Simulation summary

Calculations on the barium nickel oxide BaNiO₂ (space group Cmcm) with r²SCAN+U yield a mean atomic volume of 15.7 Å^3/atom. In the lab, it shows a volume of 15.66 Å³/atom (diffraction).
With DFT (r2SCAN), we obtain for the lithium zinc gallium oxide LiZn₂GaO₄ (space group Pmn2₁) a mean atomic volume of 11.3 Å^3/atom.
With r²SCAN+rVV10, we obtain for alpha-quartz O₂Si a mean atomic volume of 12.3 Å^3/atom. As measured, it has a volume of 12.55 Å³/atom (diffraction).
With DFT (PBE), we obtain for intermetallic ThIr (space group Pm-3m) a mean atomic volume of 22.9 Å^3/atom.
With DFT (r2SCAN), we obtain for rosiaite-type O₆PbSb₂ a mean atomic volume of 14.7 Å^3/atom. In experiments on it, the volume is 14.54 Å³/atom (diffraction).
With DFT (r2SCAN), we obtain for the cesium aluminum oxide Cs₄Al₂O₅ (space group P-3m1) a mean atomic volume of 21.1 Å^3/atom.
Calculations on the osmium iridium boride OsIr₂B₂ (space group I4/mmm) with DFT (r2SCAN) yield a mean atomic volume of 11.2 Å^3/atom.
Calculations on the lead zinc iodide Pb₇ZnI₁₆ (space group Cm) (spin-restricted) with rev-vdW-DF2 yield a mean atomic volume of 42.4 Å^3/atom.
Calculations on SnGeO3 (space group R-3) with vdW-DF3-opt2 yield a mean atomic volume of 15.1 Å^3/atom.
Calculations on intermetallic ZnAl₃ (space group Pm-3m) with DFT (r2SCAN) yield a mean atomic volume of 15.7 Å^3/atom.
With DFT (r2SCAN), we obtain for CaAuCl (space group R-3m) a mean atomic volume of 27.1 Å^3/atom.
With DFT (r2SCAN), we obtain for CaZnSi (space group P63/mmc) a mean atomic volume of 21.0 Å^3/atom.
With r²SCAN+rVV10, we obtain for MgPdBi (space group F-43m) a mean atomic volume of 22.2 Å^3/atom.
With optB86b-vdW, we obtain for GaAlSeS2 (space group P-3m1) a mean atomic volume of 21.2 Å^3/atom.
Calculations on the titanium molybdenum sulfide TiMoS (space group P4/nmm) with DFT (r2SCAN) yield a mean atomic volume of 16.5 Å^3/atom.
With DFT (PBEsol), we obtain for B₂Rh₅SbY₂ (space group P4/mbm) a mean atomic volume of 14.5 Å^3/atom.
With DFT (r2SCAN), we obtain for kravtsovite (Ag₂PdS) a mean atomic volume of 17.4 Å^3/atom.
With DFT (r2SCAN), we obtain for O₃PTl (space group P2₁/c) a mean atomic volume of 16.4 Å^3/atom.
Calculations on the rubidium lead fluoride RbPb₂F₅ (space group I4/mcm) with DFT (r2SCAN) yield a mean atomic volume of 19.1 Å^3/atom.
With vdW-DF-cx, we obtain for CaGeCl4 (space group C2/m) a mean atomic volume of 27.0 Å^3/atom.
With r²SCAN+rVV10, we obtain for the barium beryllium oxide Ba₂Be₃O₅ (space group P321) a mean atomic volume of 13.6 Å^3/atom.
With DFT (r2SCAN), we obtain for LaS (space group P63/mmc) a mean atomic volume of 26.3 Å^3/atom. When LaS (Fm-3m) is measured, the volume is 24.24 Å³/atom (diffraction).
With DFT (r2SCAN), we obtain for the lanthanum terbium nickel silicide LaTbNi₂Si₄ (space group Amm2) a mean atomic volume of 17.2 Å^3/atom.
With DFT (r2SCAN), we obtain for Ti4Cd5N3 (space group R3m) a mean atomic volume of 14.7 Å^3/atom.